Computed values

r2SCAN+D4 predicts that 1T-PtSe2 (space group P-3m1) has a theoretical E_gap of 0.00 eV. Measurements on PtSe2 (1T, P-3m1) find a band gap of 0.62 eV (film, bilayer, scanning tunneling spectroscopy).

HSE06 gives monoclinic AgBi3S5 (space group #12) a theoretical E_gap of 1.07 eV. Experiment gives it a band gap of 0.6 eV (polycrystal, 295 K, diffuse reflectance absorption edge).

HSE06+D3 predicts that Cu2ZnGeSe4 (space group I-4) has a theoretical E_gap of 1.30 eV. Measurements on it find a band gap of 1.38 eV (powder, diffuse reflectance).

an optimally tuned hybrid predicts that Mg2B2O5 (space group P-1) has a theoretical E_gap of 9.28 eV.

r2SCAN+rVV10 predicts that rhombohedral MgAl10O16 (space group #160) has a theoretical E_gap of 5.53 eV.

HSEsol predicts that tetragonal HgZn16Be15Te32 (space group #119) has a theoretical E_gap of 2.48 eV.

optB86b-vdW predicts that trigonal K2Pt2Ge (space group #164) has a theoretical E_gap of 0.00 eV.

an optimally tuned hybrid with spin-orbit coupling predicts that pyrite-type MgSe2 (space group Pa-3) has a theoretical E_gap of 3.14 eV.

GW (G₀W₀@r2SCAN) predicts that Mg15Zn8SnSe16S8 (space group P1) (start: r²SCAN) has a theoretical E_gap of 2.70 eV.

GW (G₀W₀@r2SCAN) predicts that tetragonal Ba3SrTi4O12 (space group #107) (start: r²SCAN) has a theoretical E_gap of 3.59 eV.

HSE06 gives tetragonal K2BaSnTe4 (space group #121) a theoretical E_gap of 1.55 eV.

DD-r2SCANH with spin-orbit coupling gives tetragonal Ba3Hf2O7 (space group #139) a theoretical E_gap of 6.15 eV.

HSE06 gives monoclinic Sr7Ti12SnO32 (space group #8) a theoretical E_gap of 2.80 eV.

r²SCAN gives orthorhombic BaAu2In2 (space group #62) a theoretical E_gap of 0.00 eV.

HSE06 predicts that tetragonal Bi2MgO6 (space group #136) has a theoretical E_gap of 1.09 eV. Measurements on Bi2MgO6 (P42/mnm) find a band gap of 1.61 eV (trirutile).

G0W0 with spin-orbit coupling gives tetragonal AgZn2InS4 (space group #121) a theoretical E_gap of 2.30 eV. Experiment gives Ag0.5In0.5ZnS2 (alloy) an optical gap of 1.95 eV (solid solution of ZnS and AgInS2).

HSE06 predicts that orthorhombic CdInSbTe (space group #25) has a theoretical E_gap of 0.55 eV.

HSE06 predicts that monoclinic Na2Cu2ThSe4 (space group #12) has a theoretical E_gap of 1.49 eV.

DD-r2SCANH with spin-orbit coupling predicts that orthorhombic InAl2N3 (space group #36) has a theoretical E_gap of 4.13 eV.

HSE06 gives trigonal NdHfSbO6 (space group #149) (remark: 4f levels left out) a theoretical E_gap of 5.24 eV.

HSE06 predicts that LaIrO3 (space group Pnma) has a theoretical E_gap of 2.30 eV.

r2SCAN+rVV10 predicts that monoclinic AgAuTeSe3 (space group #11) has a theoretical E_gap of 0.00 eV.

HSE06 predicts that ZrCuSiAs-type LaMnAsO has a theoretical E_gap of 1.74 eV. Experiment gives it a band gap of 1.07 eV (tetragonal, ceramic, DC resistivity).

HSE06 predicts that triclinic Y4PtO4(PO4)3 (space group #1) has a theoretical E_gap of 2.07 eV.